Computed values

r2SCAN+U gives CoCrMnO4 [C2/c, monoclinic] a density of 5.15 g/cm³ and an energy above competing phases of 10 meV/atom.
r2SCAN meta-GGA predicts that MgNiS4 [P21/c, monoclinic] has a largest atomic moment of 1.31 μB, a magnetisation of 0.00 T and a lead of parallel spins over the best other order of -75 meV per magnetic atom.
r2SCAN meta-GGA gives KDy2NiO5 [Pnma] (remark: 4f moments left out; the magnetic order is undecided) a largest atomic moment of 0.75 μB, a magnetisation of 0.10 T and a lead of parallel spins over the best other order of 0.0 meV per magnetic atom.
HSEsol predicts that AsCaK [P4/nmm, tetragonal] has a net moment of 0.00 μB per atom.
r2SCAN meta-GGA gives InLu3O6 [Cmc21, orthorhombic] a density of 9.40 g/cm³, an energy above competing phases of 79 meV/atom and a cohesive energy of 6.52 eV/atom.
r2SCAN meta-GGA predicts that F3O3OsRb [R3, rhombohedral] has a density of 4.65 g/cm³, an energy above competing phases of -64 meV/atom and a cohesive energy of 4.36 eV/atom.
r2SCAN+rVV10 gives CdNa2Se2 [P3m1, trigonal] a strongest infrared line of 120 cm⁻¹, a strength of the strongest infrared line of 306 km/mol per formula unit, a strength per volume of all the infrared lines of 6.29 km/mol per Å³, a share of the strongest infrared line in the strength of all of 40 % and a highest vibration at Γ, without the longitudinal shift of 254 cm⁻¹.
r2SCAN+rVV10 gives Cl3Ti [Immm, orthorhombic] a volume of 25.9 Å³ per atom. In the lab, Cl3Ti (R-3) shows a volume of 24.04 Å³/atom (diffraction).
r2SCAN meta-GGA predicts that BaTe2 [Pa-3, cubic] has a density of 4.60 g/cm³ and a cohesive energy of 3.49 eV/atom.
the RPA on formation and cohesion (on PBEsol's orbitals) gives rock-salt LaAs [Fm-3m] (remark: from grey As) a formation energy by the RPA of -1.66 eV per atom. In experiments on LaAs (Fm-3m), the formation enthalpy is -1.58 eV/atom (NaCl structure).
r2SCAN meta-GGA gives CoMoN2 [P63/mmc, hexagonal] a net moment of 0.00 μB per atom.
r2SCANh predicts that AlPSi3 [Cc, monoclinic] has an energy of formation of -0.09 eV per atom.